Computed values

FeCoNi2 (space group Pmm2)
functional: DFT (r2SCAN)
density of states within about 0.2 eV of the Fermi energy: 0.899 states/eV per atom
mean magnitude of the group velocity on the Fermi surface: 2.954 10⁵ m/s
degree of spin polarisation around EF: -68.26 %
maximum local spin moment: 2.963 μB

Ni8Co15Hf6 (space group Fm-3m)
functional: DFT-PBE
unit cell dimension a: 11.41 Å

CuSrO2 (space group P4/mmm), in the unit cell of CaCuO2
functional: DFT-PBE
elastic constant C13: 89.27 GPa
elastic constant C33: 235.7 GPa
elastic constant C44: 78.72 GPa
Poisson's ratio (Voigt–Reuss–Hill average): 0.272
longitudinal wave speed cL in a polycrystal: 6.883 km s⁻¹
polycrystalline transverse sound velocity: 3.854 km s⁻¹

Ru2FeSrO6 (space group Fm-3m)
functional: PET-OMat-S (machine-learned potential)
longitudinal wave speed cL in a polycrystal: 6.072 km s⁻¹
polycrystalline transverse sound velocity: 2.743 km s⁻¹
elastic Debye temperature θD: 401.3 K

PdPtRb4 (space group R-3m)
functional: DFT-PBEsol
incompressibility: 13 GPa

monoclinic ZrO2 (space group P21/c), +1.5% isotropic strain within the (001) plane
functional: HSE06@PBE
calculated energy gap: 5.47 eV
lab value: unstrained ZrO2 (P21/c): band gap = 5.5 eV

CrO3 (space group Ama2), +0.8% isotropic strain within the (010) plane
functional: PBE+D3(BJ)
remark: doubtful
conduction-band effective mass: 7.47 m_0

L10 ZnPt, +1% isotropic strain within the (001) plane
functional: DFT (LDA)
density of states within about 0.2 eV of the Fermi energy: 0.203 states/eV per atom
mean magnitude of the group velocity on the Fermi surface: 11.22 10⁵ m/s
ΔE vs. the undeformed cell: 0.762 meV atom⁻¹

SnHgAu2 (space group P-6m2)
functional: MACE-MPA-0 (machine-learned potential)
atomic volume: 23.9 Å³/atom

ordered Ta0.5Nb0.5C (space group P-6m2)
functional: MACE-MPA-0 (machine-learned potential)
Voigt–Reuss–Hill shear modulus: 77.40 GPa
VRH Young's modulus: 212.9 GPa
Poisson's ratio (Voigt–Reuss–Hill average): 0.375
longitudinal wave speed cL in a polycrystal: 6.400 km s⁻¹
polycrystalline transverse sound velocity: 2.859 km s⁻¹
elastic Debye temperature θD: 407.8 K

ZnSiO3 (space group C2/m)
functional: HSE06@PBE
calculated minimum direct band gap: 5.065 eV

L12 InPt3
functional: DFT (r2SCAN)
density of states within about 0.2 eV of the Fermi energy: 0.711 states/eV per atom
mean magnitude of the group velocity on the Fermi surface: 4.199 10⁵ m/s
Voigt–Reuss–Hill shear modulus: 70.59 GPa
VRH Young's modulus: 191.3 GPa
elastic constant C11: 286.2 GPa
elastic constant C12: 186.1 GPa